Calculated properties

TaZnAl (Imma) | r2SCAN | atomic volume 14.9 Å^3/atom
YCu2O4 (I41/a) | r2SCAN | atomic volume 10.8 Å^3/atom
Co2NCl (Pna21) | r2SCAN+rVV10 | atomic volume 14.1 Å^3/atom
TlBiO2 (P-4) | r2SCAN+rVV10 | atomic volume 19.4 Å^3/atom
LiAuO2 (C2/m) | PBEsol | atomic volume 11.2 Å^3/atom
Na2Tl4(CO3)3 (Cm) | r2SCAN | atomic volume 16.6 Å^3/atom
TiO (P-62m) | r2SCAN | atomic volume 10.3 Å^3/atom [measured: TiO (Fm-3m): volume = 9.11 Å³/atom (diffraction)]
Fr2TeAt6 (P63mc) | r2SCAN+rVV10 | atomic volume 48.1 Å^3/atom
Be3Al2C3 (P63mc) | PBE | atomic volume 8.9 Å^3/atom
HfIrSi (Pnma) | r2SCAN | atomic volume 15.7 Å^3/atom
NaN3 (P63/mmc) | rev-vdW-DF2 | atomic volume 18.8 Å^3/atom
CoCl2 (P-3m1) | r2SCAN+rVV10 | atomic volume 19.3 Å^3/atom [measured: CoCl2 (R-3m): volume = 21.09 Å³/atom (diffraction)]
CsNi2F8 (P2/m) | r2SCAN+U | atomic volume 16.2 Å^3/atom
Sr2ZnWO6 (C2/m) | r2SCAN | atomic volume 12.5 Å^3/atom [measured: Sr2ZnWO6 (Fm-3m): volume = 12.59 Å³/atom (diffraction)]
UPt4Hg (F-43m) | PBE | atomic volume 18.4 Å^3/atom
USb2O6 (Cmc21) | r2SCAN+rVV10 | atomic volume 15.6 Å^3/atom [measured: USb2O6 (C2/m): volume = 14.96 Å³/atom (diffraction)]
Ru2Br5Cl13 (P1) | r2SCAN+rVV10 | atomic volume 31.7 Å^3/atom
Heusler Fe2MnAl (Fm-3m) | PBE | atomic volume 11.4 Å^3/atom
CaZrAsN (R-3m) | r2SCAN | atomic volume 17.6 Å^3/atom
MgClF (P213) | r2SCAN | atomic volume 14.6 Å^3/atom
NiPd (I41/amd) | r2SCAN | atomic volume 12.9 Å^3/atom
CuMgMn3Ti3O12 (P1) | r2SCAN | atomic volume 10.2 Å^3/atom
WMoCl6 (R32) | r2SCAN+U+rVV10 | atomic volume 24.4 Å^3/atom
NaBiO3 (Pnma) | r2SCAN | atomic volume 12.9 Å^3/atom [measured: NaBiO3 (R-3): volume = 14.31 Å³/atom (diffraction)]
B19 MgCd | r2SCANh | atomic volume 20.9 Å^3/atom [measured: volume = 21.31 Å³/atom (diffraction)]
Ba2LaTaO6 (C2/m) | r2SCANh | atomic volume 16.1 Å^3/atom
AlVMo2O6 (R3) | r2SCAN+U | atomic volume 10.6 Å^3/atom
HgThTe (P4/nmm) | r2SCAN+rVV10 | atomic volume 28.4 Å^3/atom
RaBa2WO6 (I4/m) | r2SCAN | atomic volume 17.4 Å^3/atom
Tl2IBr (P4/mmm) | r2SCAN+rVV10 | atomic volume 33.6 Å^3/atom
Sn2SbSe2I3 (Cmcm) | r2SCAN+rVV10 | atomic volume 31.9 Å^3/atom
Cu4Mn7O16 (Pm) | r2SCAN | atomic volume 10.3 Å^3/atom